DFT results

molybdenum tantalum vanadium oxide MoTa2VO8 [Cm, #8]
functional: DFT (PBE)
net moment: 0.25 μB/atom

titanium vanadium oxide TiVO3 [R3c, #161]
functional: DFT (PBEsol)
net moment: 0.27 μB/atom

Sb2Se2Te, sheet
functional: HSE06+D3(BJ)
remark: doubtful: the step to a band edge, which was taken from another method's bands, may not hold here
calculated band gap: 1.05 eV

scandium gallium aluminum nitride Sc2GaAl3N6 [Cm, #8], ε_[001] = +1%, uniaxial
functional: DFT (PBEsol)
lattice constant a: 11.64 Å
lattice constant b: 3.244 Å
lattice constant c: 7.723 Å
density: 3.793 g/cm³
mean distance to the nearest neighbour: 1.926 Å
shortest distance from Al to its first shell of neighbours: 1.854 Å

CuPt-ordered GaAlAs2 [R3m], -4.5% uniaxial strain along [0001], other dimensions held
functional: DFT (PBEsol)
energy relative to the unstrained cell: 21.52 meV/atom
uniaxial stress, positive in tension: -6.770 GPa

indium gallium selenide In3GaSe4 [P3m1, #156], ε_biax = +1% in the (0001) plane
functional: PBE+D3(BJ)
volume: 28.4 Å³/atom

bismuth titanium oxide BiTiO3 [R3m, #160]
functional: MACE-MPA-0 (machine-learned potential)
elastic constant C44: 45.31 GPa
Poisson's ratio (Hill average): 0.308
longitudinal speed of sound in a polycrystal: 4.699 km/s
transverse speed of sound in a polycrystal: 2.474 km/s
elastic Debye temperature: 349.1 K

gallium aluminum nitride GaAlN2 [P3m1, #156], ε_[0001] = +1.5%, uniaxial
functional: PET-OMat-S (machine-learned potential)
volume: 11.3 Å³/atom

gallium aluminum nitride GaAl3N4 [Cm, #8], ε_biax = -0.5% in the (001) plane
functional: DFT (PBE)
mean electron mass: 0.28 m_e

LiHTa2O6 [R3, #146]
functional: r2SCAN meta-GGA
calculated smallest direct gap: 4.190 eV

KNaGeF6 [F-43m], -0.5% biaxial strain in the (001) plane
functional: DFT (PBEsol)
lowest optical phonon at the zone centre (negative if imaginary): -41.85 cm⁻¹

tantalum niobium nitride TaNbN2 [Imm2, #44]
functional: MACE-MPA-0 (machine-learned potential)
shear modulus (Hill average): 172.7 GPa
Young's modulus (Hill average): 453.9 GPa
Poisson's ratio (Hill average): 0.314
longitudinal speed of sound in a polycrystal: 7.451 km/s
transverse speed of sound in a polycrystal: 3.878 km/s
elastic Debye temperature: 582.5 K

Li3TaSe2Te2 [F-43m, #216]
functional: DFT (PBEsol)
remark: doubtful
mean electron mass: 1.47 m_e

WC-type zirconium monotelluride, (0001)-plane biaxial strain: +1.5%, cell clamped out of plane
functional: DFT (PBE)
mean Fermi velocity: 2.861 10⁵ m/s
energy relative to the unstrained cell: 5.518 meV/atom
mean in-plane stress, positive in tension: 2.628 GPa

ZrRuCo5Ge6 [Cmm2]
functional: DFT (PBEsol)
volume: 13.2 Å³/atom

niobium tungsten telluride NbWTe4 [P-6m2, #187], ε_biax = +2% in the (0001) plane
functional: rev-vdW-DF2
density of states within about 0.2 eV of the Fermi level: 0.544 states/eV per atom
energy relative to the unstrained cell: 8.009 meV/atom
mean in-plane stress, positive in tension: 2.579 GPa

Zn3SeTe2 [Cmc2_1, #36], ε_biax = +3% in the (001) plane
functional: PBE+D3
volume: 28.3 Å³/atom

GaAl4BN6 [P3m1, #156]
functional: DFT-LDA
calculated band gap: 3.47 eV

lithium indium manganese oxide Li3InMn2O6 [C2/m, #12]
functional: PBE+U
largest spin moment on one atom: 3.850 μB

PbTi2SiO6 [P4/mmm, #123]
functional: HSE06 hybrid DFT
calculated band gap: 2.92 eV

cadmium zinc telluride CdZnTe2 [Cm, #8], ε_biax = +3% in the (001) plane
functional: MACE-MPA-0+D3(BJ) (machine-learned potential)
volume: 32.6 Å³/atom

Ti4Si3Ge [Fmmm, #69]
functional: DFT (PBEsol)
volume: 14.5 Å³/atom

silica (SiO2) [P6_422, #181]
functional: r2SCAN meta-GGA
lattice constant a: 5.062 Å
lattice constant c: 5.544 Å
density: 2.433 g/cm³
mean distance to the nearest neighbour: 1.609 Å
measured: a = 4.999, c = 5.459 Å (β-quartz), density = 2533 kg/m³ (β-quartz, high-temperature phase)

SiGe5N8 [Pm], +3% biaxial strain in the (001) plane
functional: DFT (PBE)
mean electron mass: 0.24 m_e

cubic diamond (carbon), ε_biax = +1% in the (001) plane
functional: Tersoff (force field)
volume: 5.8 Å³/atom
measured: unstrained C (Fd-3m): volume = 5.67 Å³/atom (293 K, diffraction)

SnGe7SSe7 [Pm]
functional: HSE06@PBE
calculated smallest direct gap: 1.307 eV

Sn3GeSi2 [P3m1, #156], ε_biax = -0.5% in the (10-10) plane
functional: GFN1-xTB (tight binding)
energy relative to the unstrained cell: 0.452 meV/atom
mean in-plane stress, positive in tension: -0.480 GPa

SiGe [I-4m2, #119]
functional: MACE-MPA-0 (machine-learned potential)
remark: without LO-TO splitting
top optical phonon: 412 cm-1
measured: Si0.5Ge0.5 (diamond-type random alloy, Fd-3m): highest zone-centre phonon = 490 cm⁻¹ (film, 300 K, Raman scattering)

In2SeS [P3m1, #156], ordered, space group P3m1, 33% unlike pairs
functional: PET-OMat-S+D3(BJ) (machine-learned potential)
volume: 27.7 Å³/atom

barium strontium tungsten oxide BaSrW2O6 [P4/mmm, #123], at the lattice parameters of BaSrV2O6
functional: DFT-LDA
density of states at the Fermi level: 0.272 states/eV per atom

hafnium titanium niobium nitride Hf2TiNb3N6 [P3m1, #156], ε_[11-20] = -1.5%, uniaxial
functional: DFT-LDA
density of states within about 0.4 eV of the Fermi level: 0.398 states/eV per atom
energy relative to the unstrained cell: 2.471 meV/atom
uniaxial stress, positive in tension: -4.627 GPa

Ge4SSe2Te [Pm, #6], ε_biax = -2% in the (001) plane
functional: rev-vdW-DF2
volume: 23.5 Å³/atom